First-principles data

Fe3CoPdNi (Cm), (010) surface, 7.2 Å film by PBEsol → D(E) averaged from about 0.2 eV below to about 0.2 eV above E_F 0.996 states/eV per atom, spin polarization ratio near the Fermi energy -68.48 %, maximum local spin moment 2.923 μB
Si (Ia-3), (110) surface, 9.3 Å film, hydrogen-capped by PET-OMat-S (machine-learned potential) → E_surf with the bulk solid and H2 molecules as reference states 0.040 J/m²
Au2Ag, (0001) film, about 14 Å thick ({111} on the underlying cubic axes), with Pd for the outermost Au by LDA → D(E) averaged from about 0.2 eV below to about 0.2 eV above E_F 0.456 states/eV per atom
BN, Si substituting for B in a sheet, under +1.6% of biaxial strain in its plane, 1 in 16 by PBEsol (remark: doubtful) → valence band maximum below the vacuum level 4.42 eV
Cu4BiP3S4 (Pm, No. 6) by PBEsol → D(E) averaged from about 0.4 eV below to about 0.4 eV above E_F 0.147 states/eV per atom
FeSe (P4/nmm), sheet, 1 layer by rev-vdW-DF2 (remark: doubtful) → cleavage energy E_cl 0.38 J/m²
NiAl2 (P-3m1, No. 164), neutral vacant Ni site, 27-site supercell, μ_Ni at the Ni-rich limit by PET-OMat-S (machine-learned potential) → formation energy E_f 1.57 eV
CuAu-type InGaP2, Cd-for-In substitution, 1 in every 8 substituted by PBEsol+D3(BJ) → calculated maximum bandgap in the neighbourhood of the Fermi energy 0.670 eV, calculated occupied-unoccupied gap 0.000 eV [measured: undoped InGaP2 (alloy, F-43m): band gap 1.9 eV (295 K)]